Calculations on NaCl-type scandium antimonide with r2SCAN meta-GGA yield an average volume per atom of 25.5 A^3/atom. In experiments on it, the volume is 24.87 Å³/atom (diffraction). Calculations on MgZn3O4 [Cm] with PET-MAD-S 1.6 (machine-learned potential) yield an average volume per atom of 11.8 A^3/atom.